Computed values

SrMoS₄ in I4₁/a
functional: HSE06@PBE
theoretical Eg^dir: 1.838 eV

AlBN₂ in P4̄m2, (001)-plane biaxial strain: +3%
functional: mBJ
theoretical Eg^dir: 4.320 eV

MgCdSe₂ in P3m1, lattice fixed to that of MgZnSe₂
functional: HSE
theoretical Eg^dir: 2.737 eV

BeZn₂S₂Se in P3m1, (0001) in-plane biaxial strain of +3%, no out-of-plane cell relaxation
functional: rSCAN
theoretical Eg^dir: 2.447 eV

half-Heusler TiNiSi
functional: HSE
theoretical Eg^dir: 1.809 eV

antifluorite lithium sulphide
functional: PBE0@PBE
theoretical Eg^dir: 6.092 eV

InP (indium(III) phosphide), (001)-plane biaxial strain: +0.75%
functional: GGA-PBEsol
theoretical Eg^dir: 0.481 eV
experiment: unstrained InP (F-43m): band gap = 1.35 eV (300 K)

antifluorite rubidium selenide, (001) in-plane biaxial strain of +2.4%, no out-of-plane cell relaxation
functional: GGA-PBEsol
theoretical Eg^dir: 2.022 eV

CaZn₂P₂ in P3̄m1
functional: HSE06@PBE
theoretical Eg^dir: 1.906 eV

Cd₂SeTe in R3m
functional: PBE0@PBE
theoretical Eg^dir: 1.604 eV

cubic Sr2Si in Fm-3m
functional: r²SCAN
theoretical Eg^dir: 0.531 eV

SrCP2 in R-3m
functional: PBE0@PBE
theoretical Eg^dir: 2.169 eV

MgZnO₂ in P4̄m2, (100)-plane biaxial strain: +1.6%
functional: r²SCAN
theoretical Eg^dir: 2.384 eV
experiment: MgZnO2 (alloy, P63mc): band gap = 4.5 eV (film)

matlockite-type PbFBr, lattice fixed to that of BaFBr
functional: HSE
theoretical Eg^dir: 3.358 eV

CdGeN₂ (cadmium germanium nitride) in R3̄m
functional: GLLB-SC
theoretical Eg^dir: 1.408 eV

hexagonal lithium phosphide, (0001)-plane biaxial strain: +1%
functional: GW (G₀W₀@PBE)
theoretical Eg^dir: 2.976 eV

rock-salt NaF in Fm-3m, -1% uniaxial strain along [110]
functional: PBE0@PBE
theoretical Eg^dir: 9.279 eV
experiment: unstrained NaF (Fm-3m): band gap = 11.5 eV (approximate)

AlAs (aluminum arsenide), under 4 GPa
functional: HSE
theoretical Eg^dir: 3.249 eV
experiment: AlAs (zincblende, F-43m) at ambient pressure: smallest direct gap = 3.0 eV

AlBPSb in P3m1, under 12 GPa
functional: PBE0
theoretical Eg^dir: 3.077 eV

2H-tin(IV) sulfide in P3̄m1, (0001)-plane biaxial strain: +1.5%
functional: GW (G₀W₀@PBE)
remark: doubtful: the cell may not be fully relaxed
theoretical Eg^dir: 2.198 eV
experiment: unstrained SnS2 (CdI2 type, P-3m1): smallest direct gap = 2.88 eV (single crystal, forbidden direct transitions, optical absorption)

K2NiF4-type Cs2CdCl4 in I4/mmm
functional: GGA-PBEsol
theoretical Eg^dir: 3.602 eV

wurtzite zinc(II) sulfide, (0001)-plane biaxial strain: +1.5%
functional: PBE0@PBE
theoretical Eg^dir: 4.129 eV
experiment: unstrained ZnS (2H, P63mc): band gap = 3.91 eV (2 K, gap at Gamma)

GaAlN₂ in P3m1, (112̄0)-plane biaxial strain: +2%
functional: HSE06@PBE
theoretical Eg^dir: 3.778 eV

marcasite-type ruthenium diarsenide
functional: GGA-PBEsol
theoretical Eg^dir: 0.795 eV